{"compound": "trigonal ordered InTe0.5Se0.5", "space_group": "P3m1", "system": "nanosheet, 2-layer slab", "method": "r²SCAN+D3(BJ)", "theoretical band gap [eV]": 1.20}
{"compound": "rhombohedral Al4C3", "space_group": "R-3m", "system": "Va_C[0] (6-fold site), C-rich environment, 49 atoms per supercell", "method": "optB88-vdW", "remark": "doubtful: it includes the strain energy of another functional's geometry", "formation energy [eV]": 3.29}
{"compound": "monoclinic Al5GaP2As3Sb", "space_group": "Cm", "method": "r2SCAN meta-GGA", "formation energy [eV per atom]": -0.53}
{"compound": "monoclinic ordered PtS0.5SeTe0.5", "space_group": "Cm", "method": "PET-MAD-S 1.6 (machine-learned potential)", "formation energy [eV per atom]": -0.45}
{"compound": "CuPt-ordered In0.5Ga0.5Sb", "system": "Ga_Sb[0] (next to 1 Ga and 3 In), calculated in a cell of 28 atoms", "method": "revPBE+D3(BJ)", "remark": "doubtful", "net spin moment of the cell [μB]": 0.249, "largest spin moment on one atom [μB]": 0.029}
{"compound": "orthorhombic ordered Ge0.5Si0.5O2", "space_group": "Pmn21", "system": "(100) surface plane, 4.2 Å thick layer", "method": "PBE0@PBE", "theoretical band gap [eV]": 2.78}
{"compound": "orthorhombic Pb2LaNbS2O4", "space_group": "Pmm2", "method": "MACE-MPA-0 (machine-learned potential)", "volume [Å³ per atom]": 21.9}
{"compound": "monoclinic In3Se2S", "space_group": "Cm", "system": "nanosheet, 1-layer slab", "method": "PET-OMat-S (machine-learned potential)", "remark": "doubtful: it includes the strain energy of another functional's geometry", "formation energy [eV per atom]": -0.52}
{"compound": "orthorhombic ordered Na0.5Li0.5MnS2", "space_group": "Pmm2", "system": "As_S (site 1 of 4), 6.25% As-doped", "method": "DFT (PBE)", "remark": "not the ground state", "lattice constant a [Å]": 3.500, "lattice constant b [Å]": 5.255, "lattice constant c [Å]": 7.723, "mean distance from the doped site to its 2 nearest neighbours [Å]": 2.446, "change in volume per atom [%]": 0.766}
{"compound": "monoclinic Ru2CuAl6", "space_group": "C2/m", "system": "(100) surface plane, 16.7 Å thick layer", "method": "r2SCAN meta-GGA", "theoretical band gap [eV]": 0.00}
{"compound": "CdZnO2", "space_group": "Cm", "system": "(010) surface, 5.1 Å film", "method": "DFT (PBE)", "ionization energy [eV]": 5.67}
{"compound": "monoclinic MgV2O6", "space_group": "C2/m", "method": "HSEsol", "theoretical band gap [eV]": 4.10}
{"compound": "alpha-Sn", "space_group": "Fd-3m", "system": "(111) surface plane, film thickness: 15.1 Å, termination: H", "method": "WC", "density of states within about 0.2 eV of the Fermi level [states/eV per atom]": 0.030, "surface energy relative to the bulk and H2 molecules [J/m²]": 0.405}
{"compound": "tetragonal LaTaO4", "space_group": "I-4m2", "method": "DFT (PBEsol)", "formation energy [eV per atom]": -3.16}
{"compound": "BN", "system": "Ge_B in a sheet, 1 in every 16 substituted", "method": "DFT (PBEsol)", "theoretical widest gap near the Fermi level [eV]": 2.936, "theoretical gap between filled and empty levels [eV]": 0.877}
{"compound": "rhombohedral Si", "space_group": "R-3m", "system": "Cu_i[0], -2% biaxial strain in the (111) plane, 32-atom supercell", "method": "DFT (PBEsol)", "theoretical gap between filled and empty levels [eV]": 0.000}
{"compound": "trigonal ordered GaSe0.5S0.5", "space_group": "P3m1", "system": "nanosheet, 1-layer slab", "method": "PET-MAD-S 1.6+D3(BJ) (machine-learned potential)", "cleavage energy [J/m²]": 0.30}
{"compound": "Mg3Zn2CdTe6", "space_group": "Cm", "method": "DFT (PBEsol)", "bulk modulus [GPa]": 41}
{"compound": "monoclinic InGaO3", "system": "(100) surface plane, 12.7 Å thick layer", "method": "DFT (PBEsol)", "theoretical smallest direct gap [eV]": 1.874, "expt.": "bulk InGaO3 (β-Ga2O3 type, C2/m): band gap = 3.3 eV (approximate)"}
{"compound": "Zn6WTeN8", "space_group": "Pm", "system": "C substituting for N (site 3 of 6), 6.25% C", "method": "r2SCAN meta-GGA", "lattice constant a [Å]": 5.378, "lattice constant b [Å]": 6.508, "lattice constant c [Å]": 5.708, "mean distance from the doped site to its 4 nearest neighbours [Å]": 2.043, "change in volume per atom [%]": 0.585}
{"compound": "tetragonal ordered Ta0.5Nb0.5C", "space_group": "P4/mmm", "system": "(110) surface plane, 6.7 Å thick layer", "method": "WC", "density of states within about 0.2 eV of the Fermi level [states/eV per atom]": 0.407}
{"compound": "trigonal GaAlNP", "space_group": "P3m1", "system": "(11-20) surface plane, 6.9 Å thick layer", "method": "WC", "theoretical smallest direct gap [eV]": 1.542}
{"compound": "monoclinic ordered Ga0.6Al0.4As", "space_group": "Cm", "method": "DFT (PBE)", "volume [Å³ per atom]": 23.9}
{"compound": "trigonal SrCd2As2", "space_group": "P-3m1", "system": "biaxially strained by +1.2% in the ordered crystal's own (0001) plane", "method": "DFT (PBEsol)", "lattice constant a [Å]": 4.495, "lattice constant c [Å]": 7.274, "expt.": "unstrained SrCd2As2 (P-3m1): a = 4.46, c = 7.42 Å"}